DFT results

[r2SCAN] Sm4Ni3Rh in Pmm2: bulk modulus K = 77 GPa
[r2SCAN+rVV10] rhombohedral Y₂PbTe in R3̄m, rhombohedral: bulk modulus K = 58 GPa
[r2SCAN] orthorhombic RuIr₃O₈ in Immm, orthorhombic: bulk modulus K = 289 GPa
[r2SCAN+rVV10] tellurobismuthite (Bi₂Te₃): bulk modulus K = 29 GPa [expt.: bulk modulus 37.4 GPa (at room temperature)]
[r2SCAN+rVV10] tetragonal Ba₃Zr₂S₇ in I4/mmm, tetragonal: bulk modulus K = 67 GPa
[r2SCAN] tetragonal AgGaSnSe₄ in I4̄, tetragonal: bulk modulus K = 31 GPa
[r2SCAN] Y2Se in Cmcm: bulk modulus K = 62 GPa
[r2SCAN+U] hexagonal Hg₂W₃O₈ in P6₃mc, hexagonal: bulk modulus K = 159 GPa
[r2SCAN] Nd11Au4In9 in Cmmm: bulk modulus K = 62 GPa
[r2SCAN] monoclinic BiRe₂O₆ in C2/c, monoclinic: bulk modulus K = 163 GPa
[r2SCAN] cubic ThNiSn in F4̄3m, cubic: bulk modulus K = 105 GPa
[r2SCAN] orthorhombic Os₂Si₃ in Pbcn, orthorhombic: bulk modulus K = 242 GPa
[r2SCAN+U] Rb2CrO3 in Cmcm: bulk modulus K = 41 GPa
[r2SCAN] GeSi7O16 in P3121: bulk modulus K = 40 GPa
[r2SCAN] cubic HfRe in Pm3̄m, cubic: bulk modulus K = 218 GPa
[r2SCAN] triclinic Ca₂MgAl₂Si₃O₁₂ in P1̄, triclinic: bulk modulus K = 132 GPa
[r2SCAN+U] monoclinic CoTi₂O₂(PO₄)₂ in P2₁/c, monoclinic: bulk modulus K = 105 GPa
[r2SCAN] monoclinic NaNiO₂: bulk modulus K = 132 GPa [expt.: bulk modulus 119.6 GPa (monoclinic Jahn-Teller distorted layered, 290 K, high-pressure neutron powder diffraction)]
[r2SCAN] ScReAl in Imma: bulk modulus K = 158 GPa
[r2SCAN] orthorhombic BaPd₅Sn₃ in Cmcm, orthorhombic: bulk modulus K = 96 GPa
[r2SCAN] monoclinic Pd₆AgHg₅ in P2/m, monoclinic: bulk modulus K = 131 GPa
[r2SCAN] orthorhombic VCoAs in Pnma, orthorhombic: bulk modulus K = 171 GPa
[r2SCAN+rVV10] tetragonal CdMnGa₄Se₈ in P4̄, tetragonal: bulk modulus K = 41 GPa
[r2SCAN] hexagonal FeInO₃: bulk modulus K = 187 GPa